Calculated properties

At the DFT (LDA) level, rock-salt KCl [Fm-3m, cubic] (remark: without LO-TO splitting) shows a highest optical phonon frequency at Γ of 162 cm^-1. Experimentally, KCl (Fm-3m) has a highest zone-centre phonon of 145.4 cm⁻¹.
At the DFT-r2SCAN level, BeZnSe2 [P3m1, trigonal] (applied [0001]–[11-20] shear of +1.5%) shows a computed band gap Eg of 2.89 eV.
At the rVV10 level, VSTe [P3m1, trigonal] shows an electronic DOS in a window of about ±0.4 eV centered on the Fermi energy of 0.782 states/eV per atom, a spin polarization near the Fermi level of 54.95 % and a max. atomic spin moment ms of 1.179 μB.
At the DFT-PBEsol level, wurtzite CdSe [P63mc] shows a minimum optical phonon frequency ω_min at the Γ point (imaginary modes negative) of 33.92 cm^-1.